Calculated properties

formula & symmetry & system & functional & remark & result & lab value \\
\hline
1T-hafnium(IV) selenide & - & - & r²SCAN+rVV10 & - & calculated smallest direct gap 1.782 eV & smallest direct gap = 2.02 eV (1T, reflectivity) \\
MgY2SiO6 & No. 148 & - & MACE-MPA-0 (machine-learned potential) & - & volume 10.6 Å³ per atom & - \\
MnAl2B2 & P4/mbm & - & HSE06 & doubtful & shear modulus (Hill average) 103.6 GPa; Young's modulus (Hill average) 254.2 GPa; elastic constant C11 376.7 GPa; elastic constant C12 89.38 GPa; elastic constant C13 46.57 GPa; elastic constant C33 293.2 GPa & - \\
ZrTeBrI & No. 160 & - & HSE06+D3(BJ) & - & calculated band gap 0.91 eV & - \\
tantalum monophosphide (TaP) & No. 63 & - & PBEsol & - & reflectance at 589 nm 53.77 %; refractive index at 589 nm 3.531; refractive index at 193 nm 2.354; extinction coefficient at 193 nm 2.596 & - \\
Zn5S2Se2Te & R3m & - & PBEsol & - & density of states within about 0.2 eV of the Fermi level 0.181 states/eV per atom & - \\
Ti2S2SeTe & No. 8 & at 1 GPa & rev-vdW-DF2 & - & density of states within about 0.2 eV of the Fermi level 0.332 states/eV per atom & - \\
CaSbO3 & R-3 & +3% shear strain between [11-20] and [0001] & PBEsol & - & onset of strong absorption (10 per μm) 2.024 eV; reflectance at 589 nm 30.83 %; refractive index at 589 nm 3.320; extinction coefficient at 589 nm 0.732; refractive index at 193 nm 2.068; extinction coefficient at 193 nm 1.103 & - \\
TiNi2Al & No. 225 & - & HSEsol & - & volume 12.2 Å³ per atom & - \\
SrP & No. 225 & - & LDA & doubtful: it includes the strain energy of another functional's geometry & formation energy -0.67 eV per atom & - \\
zinc(II) sulfide (ZnS) & No. 156 & (10-10) in-plane biaxial strain of +2% & PBEsol & - & electron effective mass 0.16 electron masses & unstrained ZnS (phase not stated): electron mass = 0.28 m_e (at Γ) \\
C10H12P2 & No. 2 & - & r²SCAN+D3(BJ) & - & density 1.300 g/cm³; mean distance to the nearest neighbour 1.181 Å; lattice constant c 9.999 Å; mean distance from the P site to its first shell of neighbours 1.625 Å & - \\
MgGa2SiAs4 & No. 39 & - & SG4 & - & formation energy -0.22 eV per atom & - \\
HfSnTe4 & No. 164 & - & HSE06+D3(BJ) & - & calculated band gap 0.00 eV & - \\
Pb4SSeTe2 & No. 25 & - & GFN1-xTB (tight binding) & - & energy relative to the Pmmm order -68.12 meV/atom & - \\
AgCuZnSiSe4 & No. 82 & - & PET-OMAD-S (machine-learned potential) & - & formation energy -0.35 eV per atom & - \\
CuPdN2 & No. 122 & - & PET-OMat-S (machine-learned potential) & - & lowest optical phonon at the zone centre (negative if imaginary) 25.84 cm⁻¹ & - \\
Sr2LaRuO6 & No. 123 & - & r2SCAN & - & magnetic moment 0.29 μB per atom & - \\
FeCo2Ni & I-4m2 & - & PBEsol & - & magnetic moment 1.58 μB per atom & - \\
Cr5Ni3 & No. 65 & - & PBEsol & - & lowest optical phonon at the zone centre (negative if imaginary) 137.3 cm⁻¹ & - \\
LuInCl6 & C2/c & - & rev-vdW-DF2 & - & electron effective mass 0.84 electron masses & - \\
C8H6N2O2Te4 & No. 2 & at 1.5 GPa & rVV10 & - & density of states within about 0.4 eV of the Fermi level 0.083 states/eV per atom & - \\
ReHfSe4 & No. 65 & - & r2SCAN & - & calculated band gap 0.00 eV & - \\
stibnite antimony(III) sulfide & - & under uniaxial strain of -0.75% in the [001] direction & r²SCAN+D3(BJ) & - & longest distance from Sb to its first shell of neighbours 2.839 Å; mean transverse strain 0.188 % & - \\